DFT results

Compound	Space group	Theory	Remark	Result	measured
FeSO4	Pnma	PBE	-	heat of formation -1.2 eV/atom	FeSO4 (orthorhombic): formation enthalpy = -928 kJ/mol
rhombohedral KBO2	R-3c	r²SCAN	-	a-axis lattice constant 12.746 Å; lattice parameter c 7.236 Å	a = 12.77, c = 7.35 Å
monoclinic PbSiO3	P2/c	PBEsol	-	heat of formation -2.2 eV/atom	formation enthalpy = -273.83 kcal/mol (alamosite)
orthorhombic SbSBr	Pnma	HSEsol	-	V/N 27 Å³ per atom	volume = 26.18 Å³/atom (diffraction)
BaFeF4	Cmc21	PBE0	-	calculated lowest direct bandgap 4.71 eV	-
Pb7O4(BO3)Br3	C2/c	r²SCAN+D3	-	V/N 21 Å³ per atom	volume = 21.17 Å³/atom (293 K, diffraction)
pyrite CoS2	-	r²SCAN	-	a-axis lattice constant 5.527 Å	a = 5.535 Å
β-K3AlF6	-	B3LYP	-	calculated lowest direct bandgap 8.77 eV	-
scheelite LiYF4	-	r²SCAN+rVV10	-	highest vibrational frequency at Γ including longitudinal-transverse optical splitting 599 1/cm	-
Sr2CaWO6	P21/c	PBE+U	-	V/N 14 Å³ per atom	volume = 13.84 Å³/atom (293 K, diffraction)
scheelite-type CaMoO4	I41/a	r²SCAN+D3	without LO-TO splitting	maximum zone-center phonon frequency (no LO-TO splitting) 898 1/cm	highest zone-centre phonon = 877 cm⁻¹ (Raman spectroscopy)
cubic Fe2MnGa	Fm-3m	PBE	-	heat of formation -0.1 eV/atom	-
cubic perovskite SrTiO3	-	HSE06	-	V/N 12 Å³ per atom	volume = 11.91 Å³/atom (diffraction)
monoclinic GaBr3	P2_1/c	PBE0	-	heat of formation -1.0 eV/atom	GaBr3 (phase not stated): formation enthalpy = -92.4 kcal/mol (298 K)
ureyite (NaCrSi2O6)	-	PBEsol, at 300 K with vibrations, on the crystal relaxed again in that	-	V/N 11 Å³ per atom	volume = 10.47 Å³/atom (diffraction)
Ba3ThSe7	Imm2	AM05	-	heat of formation -1.6 eV/atom	-